When Cd3MgSTe3 in R3m is calculated with GGA-PBEsol, the average volume per atom is 31.4 Å3/atom.
We ran HSE06 hybrid DFT on AlGaNP in P1 (uniaxially strained by +0.75% along [100]) and found that its energy difference ΔE with respect to the unstrained lattice is 0.420 meV/atom and its stress along the uniaxial loading direction (positive for tension) is 1.285 GPa.
We ran vdW-DF3-opt2 on Zr4InGeN2 in P-6m2 and found that its N(E) within ~0.2 eV of EF is 0.442 states/eV per atom.
Experimentally, CuSeO3 (monoclinic, P21/c) has an ordered moment of 0.46 μB (for Cu, 1.5 K, neutron diffraction). When CuSeO3 in P-1 is calculated with LDA+U (remark: not the ground state), the maximum local spin moment is 0.650 μ_B.
When unstrained CrSi2 (P6422) is measured, the volume is 12.02 Å³/atom (diffraction). When C40 CrSi2 in P6222 (-3% biaxial strain in the (0001) plane) is calculated with DFT-LDA, the average volume per atom is 10.8 Å3/atom.
When YScSn in P4/nmm is calculated with mBEEF, the average volume per atom is 26.3 Å3/atom.
We ran GGA-PBEsol on MgHg2Zn2S5 in I-4m2 and found that its calculated min. direct gap is 0.700 eV.
We ran HSE06 hybrid DFT on TaPtZn2 in P4mm and found that its calculated E_gap is 0.00 eV.
When Ru4Al3In9 in P1 (+2.4% biaxial strain in the (001) plane, other dimensions held) is calculated with r2SCAN meta-GGA (remark: without LO-TO splitting), the highest Γ-point phonon frequency is 316 cm^-1.
We ran r2SCAN meta-GGA on ordered Cd0.4Zn0.6Te in I-4m2 and found that its lowest optical phonon frequency at Γ (imaginary shown as negative) is 32.40 cm^-1.
We ran r2SCAN-L on V7Cr in I4/mmm (biaxial ε∥ = +1.5%, (001) plane) and found that its calculated E_gap is 0.00 eV.
When CsZnScF6 in P312 is calculated with AM05, the average volume per atom is 19.0 Å3/atom.